Computed values

P-AuBr, two-dimensional crystal, thickness of 2 layers; revTPSS; average electron effective mass: 0.78 m0
O1-CoO2 (space group P-3m1), Cl substituting for O, 1 in 18; LDA; electronic density of states near the Fermi level (within about 0.4 eV): 0.871 states/eV per atom; spin polarization near the Fermi level: -34.83 %; total spin moment per cell: 5.871 μ_B; maximum local spin moment: 0.595 μ_B
ZrTiO4 (space group C2/m), Nb substituting for Ti, 1 in 6; PBE; theoretical widest gap in the density of states around E_F: 2.828 eV; theoretical energy gap between occupied and unoccupied states: 0.000 eV [experiment: undoped ZrTiO4 (alloy, Pbcn): band gap 3.65 eV (diffuse reflectance at room temperature)]
ZrNbN2 (space group P-6m2), (11-20) surface, 7.7 Å film; PBE; electronic density of states near the Fermi level (within about 0.2 eV): 0.660 states/eV per atom
ordered Sn0.125Si0.375Ge0.5 (space group No. 160); revTPSS (remark: doubtful); electronic density of states near the Fermi level (within about 0.4 eV): 0.085 states/eV per atom
HfPtS4 (hafnium platinum sulfide) (space group No. 10), two-dimensional crystal, thickness of 2 layers; optB88-vdW (remark: doubtful: the cells may differ in a second way, such as a distortion that only some of them made, so their differences needn't come from the stated change); ionisation energy: 6.43 eV
BaSr2Ti3O9 (barium strontium titanium oxide) (space group No. 164), neutral Ti vacancy (site 1 of 2), pure-element reservoirs, 30-atom supercell; LDA (remark: doubtful: it includes the strain energy of another functional's geometry); energy of formation: 15.91 eV
Pd (space group Fm-3m), (111) surface, 8.9 Å film; PBE; electronic density of states near the Fermi level (within about 0.2 eV): 2.215 states/eV per atom
ordered CsCl0.5I0.5 (space group No. 166); LDA; theoretical widest gap in the density of states around E_F: 3.861 eV; theoretical energy gap between occupied and unoccupied states: 3.861 eV
intermetallic HfCoPt6 (space group No. 123), substitutional Au impurity at the Co site, substitution level 1/4; PBEsol; electronic density of states near the Fermi level (within about 0.4 eV): 0.961 states/eV per atom; spin polarization near the Fermi level: -8.71 %; total spin moment per cell: 3.156 μ_B; maximum local spin moment: 2.175 μ_B
HfWN2 (hafnium tungsten nitride) (space group No. 187), substitutional Zr impurity at the Hf site, 11.1% Zr doping; PBE; unit-cell parameter a: 2.948 angstrom; lattice constant c: 5.920 angstrom; average bond length at the dopant site (6 nearest neighbors): 2.367 angstrom; per-atom volume change ΔV/V_0: 0.178 %
Co2AlO4 (cobalt aluminum oxide) (space group No. 227); r²SCAN; maximum local spin moment: 2.904 μ_B